{"formula": "rorisite (CaFCl)", "sg": "P4/nmm", "case": "external pressure of 2.5 GPa", "xc": "GW (G0W0 from PBE)", "calculated lowest direct band-gap energy E_dir [eV]": 8.908}
{"formula": "GaBAs2", "sg": "R3m", "xc": "PBEsol", "calculated lowest direct band-gap energy E_dir [eV]": 0.273}
{"formula": "BaFe2TiO6", "sg": "R3", "case": "+1% uniaxial strain along [0001]", "xc": "HSEsol", "calculated lowest direct band-gap energy E_dir [eV]": 3.012, "largest atomic spin magnetic moment [μ_B]": 4.112}
{"formula": "Ag3SI", "sg": "R3", "xc": "HSE06@PBE", "calculated lowest direct band-gap energy E_dir [eV]": 1.868, "expt.": "Ag3SI (α, Im-3m): optical gap 1.47 eV (298 K, quenched, photoacoustic spectroscopy)"}
{"formula": "ordered In0.5Ga0.5S", "sg": "P-6m2", "xc": "PBEsol+D3", "calculated lowest direct band-gap energy E_dir [eV]": 0.945}
{"formula": "BaHfN2", "sg": "R3m", "case": "+2.4% biaxial strain parallel to (0001), zero out-of-plane strain", "xc": "LDA", "calculated lowest direct band-gap energy E_dir [eV]": 2.230, "expt.": "unstrained BaHfN2 (P4/nmm): smallest direct gap 2.18 eV (298 K, diffuse reflectance)"}
{"formula": "Cd5ZnSSe5", "sg": "Cm", "case": "+1.2% uniaxial deformation along [010]", "xc": "HSE06@PBE", "calculated lowest direct band-gap energy E_dir [eV]": 1.463}
{"formula": "14H-SiC", "sg": "P3m1", "case": "-1.6% biaxial strain in the (0001) plane", "xc": "GFN1-xTB (tight binding)", "calculated lowest direct band-gap energy E_dir [eV]": 2.851, "expt.": "unstrained SiC (3C, F-43m): smallest direct gap 6.0 eV (298 K)"}
{"formula": "GaAlBN3", "sg": "P3m1", "xc": "LDA", "calculated lowest direct band-gap energy E_dir [eV]": 3.568}
{"formula": "YLuCl6", "sg": "C2", "case": "-0.5% uniaxial strain along [100]", "xc": "SCAN", "calculated lowest direct band-gap energy E_dir [eV]": 5.247}
{"formula": "K5CuSe3", "sg": "P-62m", "case": "+1.5% biaxial strain in the (0001) plane", "xc": "PBEsol", "calculated lowest direct band-gap energy E_dir [eV]": 0.617}
{"formula": "Mg3ZnO4", "sg": "R-3m", "xc": "HSE06", "calculated lowest direct band-gap energy E_dir [eV]": 4.910}
{"formula": "ordered Ge0.5Sn0.5I2", "case": "ultrathin sheet", "xc": "r2SCAN", "calculated lowest direct band-gap energy E_dir [eV]": 2.579}
{"formula": "β-AgBiSe2", "case": "(11-20)-plane biaxial strain: +1.2%", "xc": "PBE", "calculated lowest direct band-gap energy E_dir [eV]": 0.857}
{"formula": "CdS", "sg": "P63mc", "case": "on the lattice of CdSe", "xc": "PBEsol", "calculated lowest direct band-gap energy E_dir [eV]": 0.765, "expt.": "unstrained CdS (greenockite, P63mc): band gap 2.4 eV"}
{"formula": "bütschliite K2CaC2O6", "case": "(10-10)-plane biaxial strain: -1%", "xc": "PBE0@PBE", "calculated lowest direct band-gap energy E_dir [eV]": 7.329}
{"formula": "In5Cl9", "sg": "R-3c", "case": "external pressure of 6 GPa", "xc": "HSE06@PBE", "calculated lowest direct band-gap energy E_dir [eV]": 2.902}
{"formula": "ordered In0.5Al0.5N", "sg": "Cm", "case": "+3% strain along the [100] axis, no transverse cell relaxation", "xc": "HSE06+D3(BJ)", "calculated lowest direct band-gap energy E_dir [eV]": 2.385, "expt.": "In0.5Al0.5N (alloy, wurtzite, P63mc): optical gap 2.56 eV (film, sputtered on sapphire, degenerate n-type 10^20-10^21 cm-3, Burstein-Moss shifted)"}
{"formula": "Sb2STe2", "sg": "R3m", "case": "external pressure of 1.5 GPa", "xc": "HSEsol", "remark": "doubtful: the step to a band edge, which was taken from another method's bands, may not hold here", "calculated lowest direct band-gap energy E_dir [eV]": 0.514}
{"formula": "wurtzite ZnSe", "sg": "P63mc", "case": "+2% biaxial strain in the (0001) plane", "xc": "GLLB-SC", "calculated lowest direct band-gap energy E_dir [eV]": 1.976, "expt.": "unstrained ZnSe (wurtzite, P63mc): band gap 2.83 eV"}
{"formula": "ScSbSeTe2", "case": "ultrathin sheet", "xc": "HSE06", "calculated lowest direct band-gap energy E_dir [eV]": 1.569}
{"formula": "ordered Ge0.75Si0.25O2", "sg": "P2", "case": "(100)-plane biaxial strain: -0.75%", "xc": "WC", "calculated lowest direct band-gap energy E_dir [eV]": 2.534}
{"formula": "Sr3HfTi2O9", "sg": "P4/mmm", "case": "+6.75% [100]/[001] shear strain", "xc": "HSEsol", "remark": "doubtful: the cell may not be fully relaxed", "calculated lowest direct band-gap energy E_dir [eV]": 3.314}
{"formula": "Sr2PtSeO6", "sg": "I4/m", "xc": "PBEsol", "remark": "doubtful: the gap is so narrow that the bands may be crossed or inverted", "calculated lowest direct band-gap energy E_dir [eV]": 0.133}
{"formula": "rhombohedral BaTiO3", "case": "+2% biaxial strain parallel to (0001), zero out-of-plane strain", "xc": "GW (G0W0 from LDA)", "calculated lowest direct band-gap energy E_dir [eV]": 4.707, "expt.": "unstrained BaTiO3 (P4mm): smallest direct gap 3.05 eV (298 K, optical absorption)"}
{"formula": "PbSnP2", "sg": "R3m", "xc": "HSE06@PBE", "calculated lowest direct band-gap energy E_dir [eV]": 1.223}
{"formula": "Ga2AlPAs2", "sg": "P3m1", "case": "+2.4% uniaxial deformation along [0001]", "xc": "GLLB-SC", "calculated lowest direct band-gap energy E_dir [eV]": 1.325}
{"formula": "ordered Mo0.75W0.25S2", "sg": "Pmm2", "case": "(010)-plane biaxial strain: -0.8%", "xc": "rev-vdW-DF2", "calculated lowest direct band-gap energy E_dir [eV]": 1.369}
{"formula": "WMoS4", "case": "sheet, +1.5% biaxial strain in its plane", "xc": "HSEsol", "calculated lowest direct band-gap energy E_dir [eV]": 2.216}
{"formula": "ordered Cd0.5Zn0.5S", "sg": "R3m", "xc": "HSE06@PBE", "calculated lowest direct band-gap energy E_dir [eV]": 2.376}
{"formula": "ordered Ga0.5Al0.5As0.5Sb0.5", "sg": "R3m", "case": "external pressure of 1 GPa", "xc": "PBE", "calculated lowest direct band-gap energy E_dir [eV]": 0.354}
{"formula": "ordered Ge2.5Si0.5N4", "sg": "I-4", "xc": "LDA", "calculated lowest direct band-gap energy E_dir [eV]": 2.415}